Compound & Space group & Case & Theory & Remark & Result & experimental value \\
\hline
Mg$_2$Cd$_4$Se$_3$Te$_3$ & Cm, monoclinic & neutral Cd-site vacancy (site 1 of 4), 36-atom simulation cell & HSE & - & calculated widest gap near the Fermi level 1.768 eV; calculated gap between filled and empty levels 0.000 eV & - \\
SrGa$_4$O$_7$ & C2/c, monoclinic & Sc at the Ga position (site 2 of 2), 1 in every 8 substituted & HISS & - & calculated widest gap near the Fermi level 5.444 eV; calculated gap between filled and empty levels 5.444 eV & - \\
Ba$_4$Te$_2$PS$_7$ & Cm, monoclinic & middle dopant pair & HSE & - & calculated widest gap near the Fermi level 2.181 eV; calculated gap between filled and empty levels 2.181 eV & - \\
NaTi$_2$Cl$_6$ & P-31m, trigonal & neutral Ti-site vacancy, 27-atom simulation cell & HSE & doubtful & calculated widest gap near the Fermi level 1.458 eV & - \\
MgAl$_2$Se$_4$ & I-4, tetragonal & neutral Se-site vacancy, 56-atom simulation cell & HISS & - & calculated widest gap near the Fermi level 3.479 eV; calculated gap between filled and empty levels 3.479 eV & - \\
MgBeSe$_2$ & Cm, monoclinic & neutral Mg-site vacancy (site 2 of 2), 48-atom simulation cell & r²SCANh & - & calculated widest gap near the Fermi level 2.682 eV; net spin moment of the cell 2 μB; largest spin moment on one atom 0.410 μB & - \\
SrP & P-62m, hexagonal & - & vdW-DF & - & calculated widest gap near the Fermi level 0.590 eV; calculated gap between filled and empty levels 0.590 eV & - \\
K2Li2SeTe & P4mm & - & HISS & - & calculated widest gap near the Fermi level 3.609 eV; calculated gap between filled and empty levels 3.609 eV & - \\
tetradymite-type Bi$_2$Se$_2$Te & - & I at the Se position, 1 in every 14 substituted & r²SCAN+rVV10 & - & calculated widest gap near the Fermi level 1.058 eV; calculated gap between filled and empty levels 0.000 eV & undoped Bi2Se2Te (alloy, R-3m): band gap = 0.25 eV (ARPES at 10-80 K) \\
ordered Ga$_{0.375}$Al$_{0.625}$As & Cm, monoclinic & neutral native Ga interstitial, 64-atom simulation cell & LDA & - & calculated widest gap near the Fermi level 0.974 eV; calculated gap between filled and empty levels 0.000 eV & - \\
pyrite platinum dinitride & - & Bi at the Pt position, 1 in every 8 substituted & DD-r²SCANH & doubtful: the run may have ended in a false, metastable or unconverged electronic or spin state & calculated widest gap near the Fermi level 0.824 eV; calculated gap between filled and empty levels 0.000 eV; net spin moment of the cell 0.250 μB; largest spin moment on one atom 0.048 μB & - \\
ordered Cd$_{0.125}$Zn$_{0.875}$S$_{0.75}$Te$_{0.25}$ & P3m1, trigonal & neutral S-site vacancy (site 3 of 6), 48-atom simulation cell & HSE03 & - & calculated widest gap near the Fermi level 1.118 eV; calculated gap between filled and empty levels 1.118 eV & - \\